With DFT-PBEsol, we obtain for monoclinic In₂BaTeSe₃ (space group #5) a volume of 31.8 A^3/atom.
With CAM-B3LYP, we obtain for triclinic ordered Cs₀.₅K₀.₅SbS₀.₅Se₁.₅ (space group #1) (-2.25% biaxial strain in the (001) plane) a computed electronic band gap of 4.82 eV.
With PET-OMAD-S (machine-learned potential), we obtain for tetragonal Al₂Ru (space group #139) a formation energy of -0.66 eV/atom.
Calculations on Ta2Cr3Mn (space group R-3m) (on the lattice of Ta2V3Mn) with DFT (r2SCAN) yield a mean NN distance of 2.592 Å and an average Cr-site bond length (6 nearest neighbors) of 2.491 Å.
With DFT (LDA), we obtain for tetragonal CuAg₂AsTe₄ (space group #82) (+2% biaxial strain in the (110) plane, other dimensions held) a DOS within ~0.2 eV of E_F of 0.426 states/eV per atom, a strain energy of 8.969 meV atom⁻¹ and an average in-plane stress (σ_xx + σ_yy)/2 (tensile > 0) of 2.228 GPa.
Calculations on rhombohedral ordered Sc₀.₂₅In₀.₅Al₀.₂₅N (space group #166) (+2.4% biaxial strain in the (0001) plane) with hybrid DFT (HSE06) yield a computed electronic band gap of 2.68 eV.
Calculations on orthorhombic Bi₂CdSr₂ (space group #36) with vdW-DF-cx yield a formation energy of -0.74 eV/atom.
With DFT (r2SCAN), we obtain for rhombohedral ordered Sr₀.₅Ca₁.₅Rh₃Mg (space group #160) a highest zone-center phonon frequency of the computed cell of 336.4 cm^-1 and an alloy formation enthalpy from the R3̄m parent compounds Ca₂Rh₃Mg and Sr₂Rh₃Mg of 5.296 meV atom⁻¹.
Calculations on hexagonal Cd₅Au (space group #189) with DFT (r2SCAN) yield a volume of 20.1 A^3/atom.
Calculations on tetragonal ordered Mg₀.₂₅Cd₀.₂₅Zn₀.₅S (space group #111) with WC yield a volume of 21.3 A^3/atom.
With r²SCAN+SOC, we obtain for tetragonal La₂Mg (space group #123) a volume of 33.6 A^3/atom.
Calculations on tetragonal CdCuAgSiTe₄ (space group #82) with DFT (LDA) (remark: without LO-TO splitting) yield a highest phonon wavenumber at q = 0 (without LO–TO splitting) of 347 cm^-1.
With DFT-PBEsol, we obtain for monoclinic Nb₃Ta₃As₃Sb₂P (space group #5) (-0.75% biaxial strain in the (001) plane) (remark: without LO-TO splitting) a highest phonon wavenumber at q = 0 (without LO–TO splitting) of 361 cm^-1.
Calculations on orthorhombic SnHgCu₂S₂Te₂ (space group #42) with HISS (remark: doubtful) yield a computed electronic band gap of 0.77 eV.
Calculations on L12 AgPt₃ with DFT (LDA) yield a volume of 15.0 A^3/atom. As measured, it has a volume of 14.83 Å³/atom (diffraction).
Calculations on post-perovskite magnesium metagermanate with DFT (r2SCAN) (remark: without LO-TO splitting) yield a highest phonon wavenumber at q = 0 (without LO–TO splitting) of 755 cm^-1. In the lab, MgGeO3 (R-3) shows a highest zone-centre phonon of 719 cm⁻¹ (powder, 293 K, Raman spectroscopy).
With DFT (r2SCAN), we obtain for hexagonal diamond silicon (space group #194) (-0.75% biaxial strain in the (0001) plane) (remark: without LO-TO splitting) a highest phonon wavenumber at q = 0 (without LO–TO splitting) of 521 cm^-1. In experiments on unstrained Si (4-layer polytype, P63/mmc), the highest zone-centre phonon is 516 cm⁻¹ (powder, Raman at room temperature).
Calculations on HgZnTe2 (space group P3m1) with MS2 (remark: doubtful: the gap is so narrow that the bands may be crossed or inverted) yield a computed electronic band gap of 0.07 eV.
With SCAN+rVV10, we obtain for trigonal Ti₂CN (space group #164) a DOS within ~0.4 eV of E_F of 0.271 states/eV per atom.
Calculations on rhombohedral RhRb₂CsF₆ (space group #148) with DFT (r2SCAN) yield a low-frequency dielectric constant of 5.5.
Calculations on monoclinic AlGaPBi (space group #9) with B3LYP (remark: doubtful: it includes the strain energy of another functional's geometry) yield an alloy formation enthalpy from the I4̄2d parent compounds Al₂PBi and Ga₂PBi of 1.850 meV atom⁻¹.
Calculations on tetragonal HgLiKS₂ (space group #119) with B1WC yield a computed electronic band gap of 1.97 eV.
Calculations on monoclinic Al₃CuY₂ (space group #8) with MACE-MPA-0 (machine-learned potential) yield a formation energy of -0.48 eV/atom.
With PET-OMAD-S (machine-learned potential), we obtain for tetragonal Al₂InP₂As (space group #119) a min. optical phonon freq. at Γ (imag. as negative) of 73.70 cm^-1.
Calculations on cubic AuNi₄Hf (space group #216) with DFT (r2SCAN) yield a λ_ep of 0.140 and an electronic MFP λ_e (T = 300 K) of 10.34 nm.
With PBEsol+SOC, we obtain for orthorhombic Co₃Nb (space group #69) a DOS within ~0.4 eV of E_F of 1.239 states/eV per atom, a max. atomic spin moment m_s of 0.909 Bohr magnetons and a maximum absolute local orbital moment of 0.045 Bohr magnetons.
Calculations on tetragonal Cu₂CaSiS₄ (space group #121) with r²SCAN+D3(BJ)-ATM yield a formation energy of -1.07 eV/atom.
Calculations on cubic MgRh₂Li (space group #225) with DFT-PBEsol yield a second-order elastic constant C44 of 62.78 GPa and a VRH Poisson's ratio of 0.382.
Calculations on cubic RhMnTiSi (space group #216) with DFT (LDA) yield a VRH Poisson's ratio of 0.292, a polycrystalline P-wave velocity of 7.299 km/s, an aggregate shear-wave velocity V_S of 3.957 km/s and a Debye temperature from elastic constants of 571.8 K.
Calculations on monoclinic TiSeTe (space group #12) with rVV10 yield a formation energy of -0.87 eV/atom.
Calculations on rhombohedral NaICl₆ (space group #148) with PBEsol+SOC yield a formation energy of -0.65 eV/atom.
With DFT-PBEsol, we obtain for CaCd2GeSi (space group I4mm) a volume of 21.6 A^3/atom.